A 2D slab of Sb₂SeS₂ (in-plane εxx = εyy = +3%) was studied in HSE06@PBE, where its ionization potential equals 5.71 eV.
Within PET-OMAD-S (machine-learned potential), scheelite-type NaO4I (space group I41/a) (-1% biaxial strain in the (001) plane) is found to have a volume of 14.3 Å³/atom. In experiments on unstrained NaO4I (I41/a), the volume is 14.18 Å³/atom (diffraction).
SiO2 (space group P6322) was studied in HSE06, where its calculated smallest direct gap equals 7.351 eV and its median energy of the optical transitions equals 15.89 eV. In experiments on SiO2 (P42/mnm), the optical gap is 8.75 eV (single crystal, 290 K, optical absorption threshold).
Within LDA, Ca₂PdCuP₂ (space group P6̄m2, No. 187) ((0001) plane strained biaxially by -1%) is found to have a volume of 18.0 Å³/atom.
La₃Y₅ScGa₆ (space group F222, No. 22) was studied in PBEsol, where its volume equals 25.8 Å³/atom.
Pb₂ScTaO₆ (space group P4/mmm, No. 123) was studied in mBJ (remark: doubtful), where its electron effective mass equals 0.57 m_e.
CuZnGaSe₃ (space group P1, No. 1) (Cm chemical order, 71% hetero-pairs) was studied in PBEsol, where its volume equals 21.9 Å³/atom.
RbHg₂GaTe₄ (space group I222, No. 23) was studied in PET-OMAD-S+D3(BJ) (machine-learned potential) (remark: doubtful: it relaxed to a cell whose proportions differ from the given one's by over 8%), where its volume equals 32.2 Å³/atom.
Within SevenNet-0 (machine-learned potential), RbNa3Ga4H4 (space group Pm) is found to have a lowest optical phonon at the zone centre (negative if imaginary) of 49.84 cm⁻¹.
Ti₄PtGa (space group I422, No. 97) ((110) plane strained biaxially by +1.6%) was studied in PBEsol, where its density of states within about 0.2 eV of the Fermi level equals 1.280 states/eV per atom, its energy relative to the unstrained cell equals 2.509 meV/atom and its mean in-plane stress, positive in tension equals 1.612 GPa.
SnHg₃S₄ (space group P4̄3m, No. 215) was studied in TASK, where its electron effective mass equals 0.69 m_e.
CoPt₂AgAl₄ (space group Pmmm, No. 47) was studied in MACE-MPA-0 (machine-learned potential), where its volume equals 14.2 Å³/atom.
Ti₂SiGeO₈ (space group I4̄m2, No. 119) (in the Zr₂SiGeO₈ lattice) was studied in HSE06, where its calculated band gap equals 3.74 eV.
HfZrS₂Se₂ (space group Cm, No. 8) was studied in rVV10, where its density equals 5.581 g/cm³, its mean distance to the nearest neighbour equals 2.616 Å, its lattice constant a equals 13.68 Å, its lattice constant b equals 3.745 Å, its lattice constant c equals 6.487 Å and its β of the conventional cell equals 118.3 °.
YScGe (space group I4/mmm, No. 139) was studied in PET-OMat-S (machine-learned potential), where its elastic constant C44 equals 41.33 GPa, its Poisson's ratio (Hill average) equals 0.230, its longitudinal speed of sound in a polycrystal equals 5.066 km/s, its transverse speed of sound in a polycrystal equals 3.000 km/s and its elastic Debye temperature equals 345.8 K.
CdZn4Se2Te3 (space group C2/m) (at 1.5 GPa) was studied in PBEsol, where its volume equals 21.5 Å³/atom.
Within HSE06, SrYFe₂O₅ (space group P4/mmm, No. 123) is found to have a bulk modulus of 148 GPa.
1T-NbS₂ (space group P3̄m1, No. 164) (at a pressure of 0.5 GPa) was studied in r2SCAN+rVV10+SOC, where its volume equals 19.2 Å³/atom.
Within MS-B86bl, PdAl2 (space group Fm-3m) (at 16 GPa) is found to have a density of states within about 0.2 eV of the Fermi level of 0.354 states/eV per atom and a mean Fermi velocity of 11.09 10⁵ m/s.
Within PBEsol, CsNpCuS3 (space group Cmcm) is found to have a longest distance from S to its first shell of neighbours of 2.642 Å.
Within HSE06+D3, AgH₄WNTe₄ (space group I4̄, No. 82) is found to have an onset of strong absorption (10 per μm) of 1.443 eV, a reflectance at 589 nm of 30.26 %, a refractive index at 589 nm of 2.829, an extinction coefficient at 589 nm of 1.251, a refractive index at 193 nm of 1.988 and an extinction coefficient at 193 nm of 1.406.
LiFeBr₂I₂ (space group C2, No. 5) was studied in r2SCAN, where its formation energy equals -1.02 eV/atom.
Within GW (G₀W₀@r2SCAN), BiS₂ (space group C2/m, No. 12) (+1.6% [001] uniaxial strain, lateral dimensions fixed) is found to have a calculated smallest direct gap of 1.906 eV.
LaFeAl₄ (space group Pmma, No. 51) was studied in PBEsol+DMFT, where its largest lasting moment of a d shell in the paramagnet equals 0.327 μB, its largest instantaneous moment of a d shell equals 1.697 μB and its mass enhancement of the quasiparticles equals 1.270.